[PBE] InNPSc in P3m1, No. 156, biaxial ε∥ = +0.75%, (0001) plane: lattice constant a = 3.865 Å, lattice constant c = 6.191 Å, density = 4.246 g/cm³, mean distance to the nearest neighbour = 2.286 Å, shortest distance from N to its first shell of neighbours = 2.212 Å, longest distance from N to its first shell of neighbours = 2.250 Å
[SevenNet-0+D3(BJ) (machine-learned potential)] ZnSnF6 in Pm, -1% biaxial strain in the (100) plane: energy relative to the unstrained cell = 0.804 meV/atom, mean in-plane stress, positive in tension = -1.012 GPa
[SevenNet-0 (machine-learned potential)] AgClSSr in P4/nmm, No. 129: formation energy = -1.41 eV per atom
[r2SCAN+SOC] KBiO2 in R-3m: hole mass (harmonic mean over directions) = 2.435 m_e
[MACE-MPA-0 (machine-learned potential)] BaHfO6PbSr in P4_2/mmc, No. 131: shear modulus (Hill average) = 75.19 GPa, Young's modulus (Hill average) = 190.3 GPa, elastic constant C11 = 233.2 GPa, elastic constant C12 = 96.86 GPa, elastic constant C13 = 73.98 GPa, elastic constant C33 = 262.7 GPa
[PBE] C2PbSi in P3m1, No. 156: formation energy = 0.86 eV per atom
[PBE] In5P4As in Imm2: lowest optical phonon at the zone centre (negative if imaginary) = 48.81 cm⁻¹
[LDA] GeS4Sb2 in R3m, No. 160, biaxial ε∥ = +1.5%, (0001) plane: energy relative to the unstrained cell = 3.402 meV/atom, mean in-plane stress, positive in tension = 1.615 GPa
[SevenNet-l3i5 (machine-learned potential)] fcc Fe in Fm-3m (remark: doubtful: the cell is unstable against strain in DFT): shear modulus (Hill average) = 68.73 GPa, Young's modulus (Hill average) = 173.7 GPa, elastic constant C11 = 138.8 GPa, elastic constant C12 = 114.0 GPa, elastic constant C44 = 174.1 GPa; vs experiment: Young's modulus 120 GPa (austenite (fcc), 1185 K, dynamic technique), C11 154 GPa (fcc, 1428 K), C12 122 GPa (fcc, 1428 K), C44 77 GPa (γ (fcc), single crystal, 1428 K, adiabatic, approximate); Fe (Im-3m): shear modulus 81.2 GPa (polycrystal, 10 MHz pulse-echo)
[TPSS] VReS2Te2 in P-6m2 (remark: doubtful: it includes the strain energy of another functional's geometry): formation energy = -0.33 eV per atom
[PBE] GaN in P-6m2: density of states within about 0.2 eV of the Fermi level = 0.271 states/eV per atom, mean Fermi velocity = 4.936 10⁵ m/s, energy relative to the wurtzite structure = 948.7 meV/atom
[r2SCAN+rVV10] HfO6SnSr2 in P4/mbm, No. 127: calculated band gap = 3.70 eV
[PBEsol] CoCuNi2 in P2/m, No. 10, biaxial ε∥ = -3.6%, (010) plane (remark: doubtful): strain normal to the (010) plane = 3.168 %
[GFN1-xTB (tight binding)] Ga2AlP3 in I-4m2: volume = 22.1 Å³ per atom
[PBEsol] wurtzite GaSb in P6_3mc, No. 186: density = 5.603 g/cm³, mean distance to the nearest neighbour = 2.638 Å, lattice constant a = 4.300 Å, lattice constant c = 7.088 Å, mean distance from the Sb site to its 4 nearest neighbours = 2.641 Å; vs experiment: GaSb (F-43m): density 5.619 g/cm³ (single crystal, 293 K)
[PET-OMAD-S (machine-learned potential)] Ga2Li in Fm-3m, No. 225 (remark: without LO-TO splitting): highest zone-center phonon = 419 cm⁻¹
[PET-OMAD-S (machine-learned potential)] ordered WGe0.2Si1.8 in Imm2, No. 44: volume = 13.5 Å³ per atom
[LDA] GeAs2STe3 in Imm2: volume = 25.7 Å³ per atom
[PBEsol] stishovite (SiO2) in P42/mnm: static dielectric constant = 10.6; vs experiment: SiO2 (amorphous, fused silica): static permittivity 3.75 (293 K)
[PBE] B2 CoGa in Pm-3m, No. 221, (110) plane strained biaxially by +3%, remaining dimensions unchanged: density of states within about 0.2 eV of the Fermi level = 0.681 states/eV per atom, mean Fermi velocity = 2.552 10⁵ m/s, energy relative to the unstrained cell = 24.19 meV/atom, mean in-plane stress, positive in tension = 10.28 GPa
[SevenNet-0 (machine-learned potential)] CuF4In in Cmmm, No. 65: formation energy = -1.93 eV per atom
[PBE+D3] MgZnSbI in P3m1: volume = 34.1 Å³ per atom
[PBEsol] Co2NiPtSi4 in Pm, No. 6: density of states within about 0.2 eV of the Fermi level = 0.278 states/eV per atom
[PBEsol] NbNiSi4 in R-3m: density = 4.992 g/cm³, mean distance to the nearest neighbour = 2.348 Å, lattice constant a = 3.658 Å, lattice constant c = 22.73 Å, mean distance from the Nb site to its 8 nearest neighbours = 2.647 Å